{"compound": "Ni4SiPd3", "space_group": "Pm", "system": "in the ferromagnetic phase", "method": "GGA-PBEsol", "average volume per atom [A^3/atom]": 12.1}
{"compound": "CeLaCo2Si2", "space_group": "P4mm", "system": "-1% biaxial strain in the (001) plane", "method": "GGA-PBEsol", "magnetization M [μB per atom]": 0.23}
{"compound": "In3Ga2AlN6", "space_group": "P3m1", "system": "uniaxially strained by +1% along [0001]", "method": "GGA-PBEsol", "average volume per atom [A^3/atom]": 13.3}
{"compound": "Pd4GeSi", "space_group": "P-6m2", "method": "LDA", "remark": "doubtful: it includes the strain energy of another functional's geometry", "formation enthalpy [eV per atom]": -0.46}
{"compound": "In7AlAs8", "space_group": "Pmm2", "system": "+4.5% (001) biaxial strain, out-of-plane dimension fixed", "method": "r²SCAN", "E_strain [meV/atom]": 40.88, "mean biaxial stress (tension positive) [GPa]": 4.758}
{"compound": "TiTaCoAl3", "space_group": "Amm2", "system": "biaxial ε∥ = +0.75%, (010) plane", "method": "PET-OMat-S (machine-learned potential)", "average volume per atom [A^3/atom]": 15.1}
{"compound": "VWN2", "space_group": "P-3m1", "method": "GGA-PBE", "remark": "without LO-TO splitting", "highest optical phonon frequency at Γ [cm⁻¹]": 605}
{"compound": "MgZn3O4", "space_group": "P-4m2", "system": "+3% uniaxial strain along [110]", "method": "r²SCAN+rVV10", "E_strain [meV/atom]": 2.050, "uniaxial stress (tension positive) [GPa]": 2.003}
{"compound": "PbTi2HfO6", "space_group": "P4/mmm", "method": "GGA-PBE", "average volume per atom [A^3/atom]": 11.8}
{"compound": "ZrWNi", "space_group": "Imma", "system": "in the ferromagnetic phase", "method": "GGA-PBEsol", "N(E) within ~0.4 eV of EF [states/eV per atom]": 1.232, "largest on-site spin moment [μ_B]": 0.002, "spin polarization around the Fermi energy [%]": -0.33}
{"compound": "TaNb2WRu2", "space_group": "P4mm", "method": "SevenNet-l3i5 (machine-learned potential)", "formation enthalpy [eV per atom]": -0.17}
{"compound": "CoNiSi2", "space_group": "Pmn2_1", "system": "biaxial ε∥ = +1%, (001) plane", "method": "GFN1-xTB (tight binding)", "average volume per atom [A^3/atom]": 12.9}
{"compound": "Er2Fe14Ga3C2", "space_group": "C2/m", "method": "GGA-PBE", "average volume per atom [A^3/atom]": 12.6}
{"compound": "EuCo3Ni2P3", "space_group": "Cmcm", "method": "PBE+U", "largest on-site spin moment [μ_B]": 6.680}
{"compound": "delta-AuSn", "system": "biaxial ε∥ = -4.5%, (11-20) plane", "method": "GGA-PBEsol", "average volume per atom [A^3/atom]": 21.8, "experimental value": "unstrained AuSn (P63/mmc): volume 22.35 Å³/atom (diffraction)"}
{"compound": "silver gallium ditelluride", "space_group": "I-42d", "method": "PET-OMAD-S (machine-learned potential)", "lowest zone-center optical phonon frequency (negative if imaginary) [cm⁻¹]": 31.52}
{"compound": "germanium(II) sulfide", "space_group": "F-43m", "method": "rev-vdW-DF2", "formation enthalpy [eV per atom]": -0.03, "experimental value": "GeS (Pnma): formation enthalpy -69 kJ/mol (298 K)"}
{"compound": "HfScB2", "space_group": "Pmc2_1", "system": "cell parameters taken from HfTiB2", "method": "GGA-PBE", "N(E) within ~0.2 eV of EF [states/eV per atom]": 0.640}
{"compound": "CoNi2Si6", "space_group": "Immm", "system": "-1% uniaxial strain along [010]", "method": "GGA-PBEsol", "N(E) within ~0.2 eV of EF [states/eV per atom]": 0.147, "E_strain [meV/atom]": 0.493, "uniaxial stress (tension positive) [GPa]": -1.334}
{"compound": "Rb4HCl3", "space_group": "Imma", "method": "GGA-PBE", "remark": "doubtful: it includes the strain energy of another functional's geometry", "energy relative to the ordered P4/mmm structure [meV/atom]": -1.526}
{"compound": "germanium monoselenide", "system": "free-standing 2D crystal, in-plane uniaxial ε = -1.6%, ⊥ shortest lattice translation", "method": "LAK", "remark": "doubtful", "hole effective mass (harmonic mean over directions) [m₀]": 1.555}
{"compound": "hafnium zirconate", "space_group": "I-4m2", "system": "+4.5% [110]/[001] shear strain", "method": "GGA-PBEsol", "E_strain [meV/atom]": 1.926, "shearing stress [GPa]": 1.002}
{"compound": "BaSrTi2O6", "space_group": "P4/mmm", "system": "-0.5% uniaxial strain along [001]", "method": "GGA-PBE", "theoretical Eg^dir [eV]": 1.991, "experimental value": "BaSrTi2O6 (alloy, Pm-3m): smallest direct gap 3.96 eV (film, optical transmittance)"}
{"compound": "Mg6Sb3As", "space_group": "R-3m", "method": "HSE06@PBE", "theoretical electronic band gap [eV]": 0.74}